crystal; space group; system; theory; remark; result; experimental value
Ta2AlC; R3m; -; AM05; -; "N(E) within ~0.2 eV of EF 0.334 states/eV per atom; mean Fermi speed 5.642 10⁵ m/s"; -
alpha2-Ti3Ga; -; -; HSE06 hybrid DFT; -; volume per atom 16.1 Å3/atom; volume = 16.54 Å³/atom (diffraction)
Sr2IrCd; Cm; +2.25% biaxial strain in the (001) plane, other dimensions held; MACE-MPA-0 (machine-learned potential); without LO-TO splitting; highest optical phonon frequency at Γ 149 cm-1; -
Hf2Ti2CN3; Pmmm; -; DFT-LDA; doubtful: it includes the strain energy of another functional's geometry; ΔHf -1.94 eV/atom; -
TaAl; Immm; -; MS2; -; volume per atom 17.1 Å3/atom; -
Y2Sc2CSn2; I4/mmm; -; r2SCAN meta-GGA; -; "ρ_calc 5.321 g/cc; average nearest-neighbour interatomic distance 2.574 angstrom; unit-cell parameter a 4.530 angstrom; unit-cell edge length c 15.73 angstrom; Sn-site bond length averaged over the 9 nearest neighbours 3.175 angstrom"; -
Sr4Sn2TeSe5; C2/m; -; AK13; -; direction-averaged hole mass mh (harmonic mean) 0.615 mₑ; -
Mg2ZnO3; Immm; P = 4 GPa; r2SCAN meta-GGA; -; volume per atom 9.2 Å3/atom; -
W2IrPt; I4/mmm; -; DFT (PBEsol); without LO-TO splitting; highest optical phonon frequency at Γ 198 cm-1; -
ScZrBi; P4/nmm; -; r2SCAN meta-GGA; -; lowest optical phonon frequency at Γ (imaginary shown as negative) 64.42 cm-1; -
MgZn3Te4; R3m; -; PBE0-1/3; -; calculated direct band gap 3.385 eV; MgZn3Te4 (alloy, F-43m): band gap = 2.4 eV (UV-vis-NIR transmittance)
ScCo2In; Cmmm; -; DFT (PBEsol); -; N(E) within ~0.4 eV of EF 0.498 states/eV per atom; -
TiMoSi2; Pmm2; -; PET-OMAD-S (machine-learned potential); -; lowest optical phonon frequency at Γ (imaginary shown as negative) 184.6 cm-1; -
Na2Li2Ca4SbAsP2; Pm; -; LAK; doubtful: it includes the strain energy of another functional's geometry; ΔHf -0.96 eV/atom; -
Ta2WMo; P4/mmm; -; PET-OMAD-S (machine-learned potential); -; compression modulus 224 GPa; -
BaSr2Ga; P4mm; -; DFT (PBEsol); without LO-TO splitting; highest optical phonon frequency at Γ 115 cm-1; -
AgCu2AsTe4; Pmn21; -; r2SCAN meta-GGA; -; compression modulus 52 GPa; -
SnPbAuI7; P1; -; HSEsol; -; calculated direct band gap 1.398 eV; -
CsMg4SbBi2; P4/mmm; -; r2SCAN+D3(BJ)-ATM; -; lowest optical phonon frequency at Γ (imaginary shown as negative) 44.40 cm-1; -
TiO2-II; Pbcn; -; DFT (PBEsol); -; calculated direct band gap 2.721 eV; TiO2 (anatase, I41/amd): smallest direct gap = 3.98 eV (experiment quoted from earlier work)
Ta3Nb2Rh; P4/mmm; -; DFT (PBEsol); -; compression modulus 216 GPa; -
MgAg2SiSe4; I-42m; -; SevenNet-0 (machine-learned potential); -; ΔHf -0.51 eV/atom; -
Zn5CdS4Te2; Cm; -; WC; doubtful: it includes the strain energy of another functional's geometry; Zn3S2Te–Cd3S2Te mixing energy (Imm2 endmembers as reference) 9.965 meV per atom; -
Sc2ZnGeN4; I-4; (110)-plane biaxial strain: +2.4%; HISS; -; calculated E_gap 4.38 eV; -